Computed values

IrNi3Si4 in Pm was studied in GFN1-xTB (tight binding) (remark: doubtful: it relaxed to a cell whose proportions differ from the given one's by over 8%), where its mean atomic volume equals 14.2 Å^3/atom.

orthorhombic cesium telluride Cs2Te3 in #36 was studied in MACE-MPA-0+D3(BJ) (machine-learned potential) (remark: doubtful: it relaxed to a cell whose proportions differ from the given one's by over 8%), where its mean atomic volume equals 45.8 Å^3/atom.

Within r2SCAN, zinc-blende SiGe in #216 is found to have a mean atomic volume of 21.3 Å^3/atom.

Within r2SCAN, monoclinic cobalt nickel silicide Co3Ni2Si10 in #12 (+2% uniaxial strain along [001]) is found to have a mean atomic volume of 12.8 Å^3/atom.

orthorhombic intermetallic CoAuSn8 in #21 was studied in PET-OMat-S (machine-learned potential), where its mean atomic volume equals 24.5 Å^3/atom.

Within PET-OMat-S (machine-learned potential), rhombohedral WTeO6 in #148 is found to have a mean atomic volume of 12.9 Å^3/atom.

orthorhombic SnSiO4 in #22 was studied in PBE+D3(BJ), where its mean atomic volume equals 17.1 Å^3/atom.

In the lab, unstrained RbCd4As3 (R-3m) shows a volume of 26.70 Å³/atom (200 K, diffraction). rhombohedral rubidium cadmium arsenide RbCd4As3 in #166 (+1% biaxial strain in the (0001) plane) was studied in PET-OMat-S (machine-learned potential), where its mean atomic volume equals 28.8 Å^3/atom.

monoclinic intermetallic RuPtCu2Al8 in #5 (+1% biaxial strain in the (001) plane) was studied in PBE, where its mean atomic volume equals 15.6 Å^3/atom.

Within PBEsol, B20 CoSi in #198 (+2% uniaxial strain along [001]) is found to have a mean atomic volume of 10.7 Å^3/atom.

Within LDA, Mo4S3Se5 in P3m1 (P3m1 order with 10% unlike pairs) is found to have a mean atomic volume of 18.6 Å^3/atom.

Within PBEsol, orthorhombic barium hafnium vanadium oxide BaHfV2O7 in #74 is found to have a mean atomic volume of 11.9 Å^3/atom.